First-principles data

Task: estimate the rev-vdW-DF2 result for monoclinic AgCaS3Y (space group C2/m, #12).
Answer: computed E_g^dir 0.732 eV

Q: What does PET-MAD-S 1.6+D3(BJ) (machine-learned potential) give for cinnabar (HgS) (space group P3221) (remark: without LO-TO splitting)?
A: The maximum zone-center phonon frequency (no LO-TO splitting) is 337 1/cm.
Measurements on it find a highest zone-centre phonon of 342 cm⁻¹ (Raman and infrared spectroscopy).